compound; symmetry; case; theory; remark; result; lab value
Fe4CoIn2; R-3m; -; MACE-MPA-0 (machine-learned potential); -; "modulus of rigidity (Hill average) 52.25 GPa; VRH Young's modulus 139.0 GPa; elastic stiffness constant C11 233.5 GPa; elastic stiffness constant C12 101.3 GPa; elastic stiffness constant C13 82.56 GPa; elastic stiffness constant C33 229.9 GPa"; -
Zr₃Ta₅N₈; No. 38; -; HSE06; -; density of states within about 0.4 eV of the Fermi energy 0.268 states/eV per atom; -
Sc₈Ru₂ZnCu; No. 139; -; PBEsol; -; "cell length a 4.531 Å; lattice constant c 22.79 Å; crystal density 4.903 g/cm^3; nearest-neighbor distance averaged over all atoms 2.759 Å"; -
Mo2CrMn3; R-3m; -; LDA; doubtful: it includes the strain energy of another functional's geometry; formation energy per atom -0.05 eV atom⁻¹; -
CoReS₄; No. 65; -; TPSS; doubtful: it includes the strain energy of another functional's geometry; formation energy per atom -0.13 eV atom⁻¹; -
chromium arsenide; No. 109; -; MS1; -; "density of states within about 0.2 eV of the Fermi energy 0.353 states/eV per atom; mean Fermi speed 3.602 10⁵ m/s; spin polarization ratio near the Fermi energy 95.33 %; largest atomic spin magnetic moment 3.163 Bohr magnetons"; CrAs (MnP type, Pnma): ordered moment 1.7 μB (for Cr)
monoclinic Cu₂SiS₃; -; +1.5% biaxial strain parallel to (001); PBEsol; -; average volume per atom 17.4 Å3/atom; -
FeGa; No. 221; -; RPA@PBEsol; doubtful: it includes the strain energy of another functional's geometry; formation energy per atom -0.09 eV atom⁻¹; -
Bi2InSbTe6; Pm; -; LDA; -; average volume per atom 31.8 Å3/atom; -
Ta2Nb3Pt; Cmmm; -; HSE06; -; average volume per atom 17.3 Å3/atom; -
NbZn2Al; P4/mmm; -; PBEsol; -; "cell length a 3.875 Å; lattice constant c 3.947 Å; crystal density 7.023 g/cm^3; nearest-neighbor distance averaged over all atoms 2.740 Å"; -
A15 niobium; -; -; HSE06; -; density of states within about 0.2 eV of the Fermi energy 0.924 states/eV per atom; -
C₆H₈Al₂O₄; No. 2; -; DD-r2SCANH; -; theoretical smallest valence-to-conduction band gap at the same k-point 5.966 eV; -
hexagonal terbium(III) oxide; -; -1% biaxial strain parallel to (0001); PBEsol; -; "spin polarization ratio near the Fermi energy -100 %; largest atomic spin magnetic moment 5.812 Bohr magnetons; mean in-plane stress σ∥ (positive = tensile) -3.022 GPa"; -
C4H12I4N2; P-1; -; evGW0@r2SCAN; -; theoretical smallest valence-to-conduction band gap at the same k-point 4.255 eV; -
scheelite strontium tungstate; No. 88; +3% [001]/[100] shear strain; PBEsol; -; theoretical smallest valence-to-conduction band gap at the same k-point 4.336 eV; -
Cs₄AsI; No. 123; P2/m site ordering, fraction of unlike pairs = 67%; r2SCAN; -; configurational energy (R3̄m ordering taken as zero) -14.52 meV per atom; -
MgCd₃Se₄; No. 12; uniaxial strain ∥ [100]: +1%; CHGNet 0.3.0 (machine-learned potential); -; "energy difference ΔE with respect to the unstrained lattice 0.235 meV per atom; applied uniaxial stress (σ > 0 for tension) 0.280 GPa"; -
Ba₃SrFe₂Se₉; No. 156; -; r2SCAN; not the ground state; average volume per atom 29.6 Å3/atom; -
C₄H₁₅B₁₁Br₆Sn; No. 2; -; HSE06+D3; -; "crystal density 2.529 g/cm^3; nearest-neighbor distance averaged over all atoms 1.390 Å; cell length a 7.688 Å; lattice parameter b 10.77 Å; lattice constant c 13.15 Å; Sn-site bond length averaged over the 3 nearest neighbours 2.118 Å"; -
InGa₃N₄; No. 160; -; MS2; -; theoretical smallest valence-to-conduction band gap at the same k-point 0.556 eV; InGa3N4 (alloy, P63mc): band gap 2.55 eV (film, 105 nm, 295 K, optical transmission)
BeHg₆Te₇; No. 146; -; PBEsol; -; bulk modulus K 44 GPa; -
Ti₃Cu₄; No. 139; -; PBEsol; -; "density of states within about 0.2 eV of the Fermi energy 0.522 states/eV per atom; spin polarization ratio near the Fermi energy 1.68 %; largest atomic spin magnetic moment 0.248 Bohr magnetons"; ordered moment 0.17 μB (single crystal, for Ti, 5 K, single-crystal neutron diffraction)
KGdTe₂; No. 166; -; r2SCAN; -; formation energy per atom -1.65 eV atom⁻¹; -
Sn₃Ge₃Se₅Te; No. 99; -; MS-PBEl; doubtful: it includes the strain energy of another functional's geometry; formation energy per atom -0.21 eV atom⁻¹; -
Sr3Sc2Cr2As2O5; I4/mmm; on the lattice of Ba3Sc2Cr2As2O5; PBEsol; -; magnetic moment 0.00 μ_B/atom; -
BeCuGaTe₃; No. 9; -; DD-r2SCANH; -; theoretical smallest valence-to-conduction band gap at the same k-point 1.790 eV; -
As₂Sb₂Te₃; No. 166; -; r2SCAN+rVV10; -; average volume per atom 28.6 Å3/atom; -
Au₅Ag₄Sb; No. 156; -; LDA; doubtful: it includes the strain energy of another functional's geometry; formation energy per atom 0.28 eV atom⁻¹; -
Cs₂SiH₆; No. 225; +2% uniaxial deformation along [001], cell otherwise fixed; GAM; doubtful; hole effective mass (harmonic mean over directions) 1.942 m0; -
Zr₃Pd₂Ni₂Bi₂P₂; No. 6; -; PET-OMat-S (machine-learned potential); -; average volume per atom 18.6 Å3/atom; -
VAu; P4/mmm; +1.5% uniaxial strain along [001]; r2SCAN; -; average volume per atom 15.2 Å3/atom; -